Calculated properties

compound & symmetry & case & method & remark & result & experimental value \\
\hline
hexagonal Ca$_3$BSbO$_3$ & No. 194 & - & DFT-LDA & - & volume per atom 17.4 Å³/atom & - \\
alpha-WSnO$_4$ & - & +0.75% biaxial strain in the (100) plane & TASK & doubtful: the cell may not be fully relaxed & computed bandgap energy 2.21 eV & unstrained WSnO4 (α, orthorhombic, Pnna): band gap = 1.7 eV \\
CsKTe & P42/mmc & - & GGA-PBEsol & - & heat of formation -0.98 eV atom⁻¹ & - \\
CaLa2TiO6 & C2/m & - & r²SCAN & - & heat of formation -3.61 eV atom⁻¹ & - \\
orthorhombic MgCdInBi & No. 47 & -0.8% uniaxial strain along [001] & r2SCAN+SOC & - & electronic DOS in a window of about ±0.2 eV centered on the Fermi energy 0.374 states/eV per atom; mean carrier speed at the Fermi energy 9.426 10⁵ m/s & - \\
rhombohedral MgHfN$_2$ & No. 166 & - & HSE & - & computed bandgap energy 2.22 eV & - \\
tetragonal BeCu$_2$SnTe$_4$ & No. 82 & -2.4% uniaxial strain along [100] & PBEsol+D3(BJ) & - & volume per atom 25.2 Å³/atom & - \\
AlBr2 & C2/m & - & DD-RSH-CAM & - & computed bandgap energy 5.09 eV & - \\
monoclinic PbO$_2$ & No. 12 & at 6 GPa & GGA-PBEsol & - & lowest q = 0 optical phonon frequency ν$_{opt}$ (minus sign if imaginary) 76.08 1/cm & - \\
tetragonal Be$_2$SSe & No. 115 & -1.6% uniaxial strain along [110] & TASK & - & computed E$_g$^dir 3.970 eV & - \\
tetragonal Y$_2$HfN$_3$ & No. 139 & - & rev-vdW-DF2 & - & volume per atom 13.4 Å³/atom & - \\
orthorhombic Ba$_3$CaS$_4$ & No. 65 & - & mBEEF & - & computed bandgap energy 2.91 eV & - \\
Cd2Si2PSbAs2 & C2 & +1% uniaxial strain along [010] & r2SCAN+D4+SOC & - & energy relative to the unstrained structure 0.499 meV per atom; uniaxial normal stress (compression negative) 0.663 GPa & - \\
PbCdSn2Se4 & P2/m & - & GAM & without LO-TO splitting & maximum zone-center phonon frequency (no LO-TO splitting) 138 1/cm & - \\
orthorhombic Al$_2$PAs & No. 26 & +1% uniaxial strain along [100] & r²SCAN & - & volume per atom 21.8 Å³/atom & - \\
rhombohedral ZnTe & No. 166 & - & HSE12 & - & computed bandgap energy 1.99 eV & ZnTe (sphalerite, F-43m): band gap = 2.2 eV \\
tetragonal Tl$_2$MgSiS$_4$ & No. 121 & on the lattice of K2MgSiS4 & r2SCAN+D3(BJ)-ATM+SOC & - & computed E$_g$^dir 0.947 eV & - \\
tetragonal LaSn$_2$ & No. 141 & - & r²SCAN & without LO-TO splitting & maximum zone-center phonon frequency (no LO-TO splitting) 168 1/cm & - \\
tetragonal YRh$_2$NiB & No. 123 & - & GGA-PBEsol & - & volume per atom 13.6 Å³/atom & - \\
orthorhombic Ru$_2$RhNiAl$_4$ & No. 25 & - & vdW-DF2 & - & electronic DOS in a window of about ±0.2 eV centered on the Fermi energy 0.246 states/eV per atom & - \\
tetragonal RbSrAs & No. 129 & - & WC & - & heat of formation -0.78 eV atom⁻¹ & - \\
orthorhombic BrF$_5$ & No. 36 & - & QSGW & - & computed E$_g$^dir 8.783 eV & - \\
AlBN2 & Cm & +1% biaxial strain in the (010) plane & HSE06+BSE & - & exciton binding energy (lowest direct state) 0.599 eV; refractive index at 589 nm including excitonic effects 2.302 & - \\
trigonal NiPtSb$_2$ & No. 164 & - & HSE & - & Debye temperature (elastic) 258.5 K & - \\
trigonal ZrSnS$_2$Te$_2$ & No. 156 & - & HISS & - & computed bandgap energy 0.00 eV & - \\
IrInO4 & I41md & - & rMS-RPBEl & - & volume per atom 12.1 Å³/atom & - \\
Cs₂AgInCl₆ double perovskite & - & - & PET-OMAD-S (machine-learned potential) & - & volume per atom 28.0 Å³/atom & volume = 28.68 Å³/atom (213 K, diffraction) \\
Ti2Sn & I4/mmm & - & HSE & - & electronic DOS in a window of about ±0.2 eV centered on the Fermi energy 0.790 states/eV per atom; mean carrier speed at the Fermi energy 2.221 10⁵ m/s & - \\
rhombohedral Mg$_2$CdZn$_2$O$_5$ & No. 166 & +0.75% uniaxial strain along [1-100] & BEEF-vdW & - & energy relative to the unstrained structure 0.290 meV per atom; uniaxial normal stress (compression negative) 1.349 GPa & - \\
La2SSeH2 & P-3m1 & - & HISS+SOC & - & computed E$_g$^dir 3.401 eV & - \\
γ′-Ni3Al & Pm-3m & +2.4% biaxial strain in the (110) plane & HISS & - & volume per atom 11.4 Å³/atom & - \\
monoclinic ScNbO$_4$ & No. 12 & - & HSE & - & volume per atom 13.6 Å³/atom & - \\